DFT results

ScAlN2 [P3m1] by GW (G₀W₀@PBE) → calculated band gap 4.27 eV
TiTaGe₂ [#25], +2.4% biaxial strain in the (001) plane by DFT-PBEsol → volume 16.4 Å³/atom
InAuSb₂ [#160] by PBE+D3(BJ) → lowest optical phonon at the zone centre (negative if imaginary) 20.58 cm⁻¹
Rb2MgZnF6 [P4/mmm], -0.75% biaxial strain in the (001) plane by DFT-PBEsol → energy relative to the unstrained cell 0.841 meV/atom
GeSi₂O₆ [#21], -1.2% biaxial strain in the (001) plane by rigid-ion Morse (force field) → energy relative to the unstrained cell 1.770 meV/atom, mean in-plane stress, positive in tension -1.595 GPa
CsSnIBr₂ perovskite [#123], +2% uniaxial strain along [110], other dimensions held by B3LYP → calculated band gap 1.63 eV; vs experimental value: unstrained CsSnIBr2 (alloy, Pm-3m): band gap 1.62 eV (diffuse reflectance)
Rb₂SrSnIBr₅ [#47] by SCAN → calculated smallest direct gap 1.397 eV
Li₂O [#224], at 2 GPa by DFT (LDA) → lowest optical phonon at the zone centre (negative if imaginary) -157.8 cm⁻¹
LiAgH₂O₂ [#28] by SevenNet-0 (machine-learned potential) (remark: doubtful: it relaxed to a cell whose proportions differ from the given one's by over 8%; without LO-TO splitting) → top optical phonon 3824 cm-1
Cu3AsSe4 [I-42m], at 1.5 GPa by DFT (LDA) → calculated band gap 0.00 eV; vs experimental value: Cu3AsSe4 (I-42m) at ambient pressure: band gap 0.88 eV (298 K)
CuSe3 [P4/mmm] by PBE+D3(BJ) (remark: doubtful) → density of states within about 0.2 eV of the Fermi level 0.361 states/eV per atom, mean Fermi velocity 11.69 10⁵ m/s
VSnSe₄ [#164], -0.75% uniaxial strain along [11-20] by PBE+D3(BJ) → volume 22.3 Å³/atom
W3Mo4 [R3m] by DFT-PBEsol → density of states within about 0.2 eV of the Fermi level 0.545 states/eV per atom
wurtzite MgTe, +0.75% biaxial strain in the (0001) plane by DFT-PBE → mean electron mass 0.17 m_e
Fe8Co7Ni [P4/mmm], +1% biaxial strain in the (001) plane by DFT-PBE → calculated band gap 0.00 eV
ZrSSe, 2D form, +3% biaxial strain in its plane by DFT-PBEsol → mean distance to the nearest neighbour 2.610 Å, height between the outermost atoms 2.919 Å, shortest distance from Zr to its first shell of neighbours 2.563 Å, longest distance from Zr to its first shell of neighbours 2.703 Å